Q: What does HSEsol give for tetragonal TiAg2Cs2S4 (P4_2/mcm)?
A: The lattice constant a is 5.975 Å and the lattice constant c is 13.623 Å.
When it is measured, a = 6.024, c = 13.566 Å (153 K, X-ray diffraction).

Task: estimate the PBE result for gamma-CuTi-type AgZr.
Answer: lattice constant a 3.497 Å and lattice constant c 6.639 Å
Measurements on it find a = 3.47 Å (TiCu type (B11)).

Q: What does vdW-DF-cx give for EuO (Fm-3m)?
A: The lattice constant a is 4.985 Å.
Measurements on EuO (Fm-3m) find a = 5.16 Å (B1 (NaCl)).

Task: estimate the rVV10 result for hexagonal Ni12Yb2P7 (P-6).
Answer: spin moment of Ni 0.00 μB

Task: estimate the rev-vdW-DF2 result for GGG (Ga5Gd3O12) (remark: in its own antiferromagnetic order).
Answer: net magnetic moment 0.0 μB per atom

Task: estimate the optB86b-vdW result for orthorhombic VCu2RbS4 (Ama2).
Answer: formation energy -0.9 eV per atom

Task: estimate the vdW-DF2 result for rhombohedral Na3Li(SO4)2·6H2O (R3c).
Answer: calculated band gap 4.7 eV

Q: What does r2SCAN give for Ag2Mo2O7 (P-1)?
A: The cohesive energy is 4.95 eV per atom.

Task: estimate the BEEF-vdW result for V (Im-3m).
Answer: longitudinal speed of sound 6.02 km/s, transverse speed of sound 2.31 km/s and Debye temperature 321 K
In experiments on it, the longitudinal speed of sound is 6 km/s (polycrystal, 293 K), the transverse speed of sound is 2.78 km/s (polycrystal, 295 K, ultrasonic interferometry) and the Debye temperature is 380 K (calorimetric, low-temperature limit).

Q: What does HSE06+D3 give for BiSbTeSe2 (R3m)?
A: The volume is 28 Å³ per atom.

Q: What does r²SCAN+rVV10 give for Ni3Sn4 (C2/m)?
A: The cohesive energy is 4.30 eV per atom.

Task: estimate the r²SCAN+D3 result for cubic EuB6 (Pm-3m).
Answer: volume 10 Å³ per atom
When it is measured, the volume is 10.51 Å³/atom (diffraction).

Q: What does BLYP give for monoclinic Li2SO4·H2O (P2_1)?
A: The lattice constant a is 5.593 Å, the lattice constant b is 4.965 Å, the lattice constant c is 8.346 Å and the cell angle β is 107.48 degrees.
As measured, Li2SO4·H2O (P21) has a = 5.448, b = 4.834, c = 8.141 Å (single crystal, 90 K, single-crystal X-ray diffraction, on the paper's own axes).

Q: What does r²SCAN+D3 give for tetragonal InCuTe2 (I-42d)?
A: The longitudinal speed of sound is 3.66 km/s, the transverse speed of sound is 1.91 km/s and the Debye temperature is 203 K.
Experimentally, it has a longitudinal speed of sound of 3.52 km/s (at room temperature, by ultrasonic pulse-echo, on a polycrystal), a transverse speed of sound of 1.85 km/s (at room temperature, by ultrasonic pulse-echo, on a polycrystal) and a Debye temperature of 191 K (calorimetric, low-temperature heat capacity).

Task: estimate the QSGW with the vertex result for BSb (F-43m) (on the r2SCAN structure).
Answer: calculated least direct gap 3.35 eV

Q: What does optB88-vdW give for C15 Co2Ta (Fd-3m)?
A: The net magnetic moment is 0.2 μB per atom.

Q: What does r2SCAN give for L21 InHfPd2?
A: The lattice constant a is 6.541 Å.
As measured, it has a = 6.53 Å (polycrystal, powder XRD).

Q: What does optB86b-vdW give for anglesite (PbSO4) (Pnma)?
A: The lattice constant a is 8.454 Å, the lattice constant b is 5.412 Å and the lattice constant c is 6.976 Å.
When PbSO4 (Pnma) is measured, a = 8.48 Å (synchrotron powder XRD, on the paper's own axes).

Task: estimate the PET-OMATPES (a learned potential that was trained on r²SCAN), at its own relaxed structure and not DFT's result for tetragonal LaC2.
Answer: volume 17 Å³ per atom
In the lab, LaC2 (I4/mmm) shows a volume of 16.95 Å³/atom (diffraction).

Task: estimate the HSE06+D3 result for orthorhombic CdSb (Pbca).
Answer: formation energy 0.0 eV per atom
In the lab, it shows a formation enthalpy of -15.1 kJ/mol, or -0.0781 eV/atom (298 K).

Task: estimate the PBEsol result for zircon-type ScPO4.
Answer: highest phonon at Γ with LO-TO splitting 1176 cm⁻¹

Task: estimate the r²SCANh result for MnB4 (P21/c).
Answer: spin moment of Mn 0.84 μB

Q: What does r²SCAN+D3 give for tetragonal TlSe?
A: The formation energy is -0.4 eV per atom.
Experimentally, it has a formation enthalpy of -14.65 kcal/mol (298 K).

Q: What does revTPSS give for monoclinic WNiO4 (P2/c)?
A: The spin moment of Ni is 1.54 μB.
When it is measured, the ordered moment is 2.25 μB (single crystal, for Ni, single-crystal neutron diffraction).

Task: estimate the PBEsol, Reuss's bound at 300 K, on the crystal relaxed again in that result for alpha-Ti.
Answer: bulk modulus 116 GPa
In experiments on Ti (P63/mmc), the bulk modulus is 105.1 GPa (300 K).

Task: estimate the RPBE result for cubic Lu2O3 (Ia-3).
Answer: calculated band gap 3.7 eV
Experiment gives it a band gap of 5.5 eV (optical edge).

Task: estimate the r²SCANh result for tetragonal Pd2LaAs2 (I4/mmm).
Answer: formation energy -1.1 eV per atom

Task: estimate the vdW-DF-cx result for L12 Rh3Zr (Pm-3m).
Answer: lattice constant a 3.912 Å
Experimentally, it has a = 3.926 Å (Cu3Au type).

Q: What does PBE0 give for CaSnSiO5 (C2/c)?
A: The lattice constant a is 6.717 Å, the lattice constant b is 8.883 Å, the lattice constant c is 7.192 Å and the cell angle β is 113.69 degrees.
In the lab, CaSnSiO5 (C2/c) shows a = 6.668 Å (X-ray diffraction, on the paper's own axes).

Task: estimate the BEEF-vdW result for orthorhombic WAg2O4 (Pnn2) (remark: without LO-TO splitting).
Answer: highest zone-center phonon frequency 857 cm⁻¹
Experimentally, WAg2O4 (Fd-3m) has a highest zone-centre phonon of 912 cm⁻¹ (powder, micro-Raman).

Task: estimate the QSGW with the vertex result for rock-salt BaS (Fm-3m) (at the r2SCAN+rVV10 geometry).
Answer: calculated least direct gap 4.17 eV
In experiments on it, the smallest direct gap is 3.94 eV (NaCl structure, 2 K, at X).

Q: What does RPBE give for B1 MgS?
A: The static dielectric constant is 18.
Experiment gives MgS (Fm-3m) a static permittivity of 11 (rock salt).